When Hf3Zr2O10 (R-3m) (+3% biaxial strain in the (10-10) plane) is calculated with PET-OMat-S (machine-learned potential), the elastic strain energy is 19.62 meV/atom and the avg. in-plane stress (+ = tension) is 9.255 GPa. When AgAuTe (Cmcm) (-4.5% uniaxial strain along [001]) is calculated with DFT-PBE, the cell volume per atom is 26 Å^3/atom. We ran DFT-PBEsol on PtPd2NiSi2 (P-4m2) and found that its cell volume per atom is 15 Å^3/atom. We ran SevenNet-l3i5 (machine-learned potential) on MnFe2Pd2Ni7 (Pmm2) and found that its Hill-averaged shear modulus G_H is 61.80 GPa, its polycrystalline Young's modulus (Hill) is 165.2 GPa, its ν_H is 0.336, its longitudinal sound speed in the polycrystalline material is 5.242 km/s, its v_t (polycrystal) is 2.603 km/s and its elastic-constant Debye temperature T_D is 380.0 K. When calcite-type GaBO3 is calculated with DFT-PBEsol, the electron effective mass m* is 0.57 mₑ. When B1 ZnO (-0.8% biaxial strain in the (001) plane) is calculated with DFT-PBEsol, the cell volume per atom is 10 Å^3/atom. As measured, unstrained ZnO (P63mc) has a volume of 11.90 Å³/atom (293 K, diffraction). When CrVS4 (P-6m2) is calculated with PBE+D3(BJ), the DOS near E_F (about ±0.2 eV) is 0.354 states/eV per atom, the spin polarization P close to the Fermi level is -22.51 % and the maximum local spin moment is 0.575 Bohr magnetons. When a two-dimensional crystal of HfSSe is calculated with WC, the computed E_g is 0.6 eV.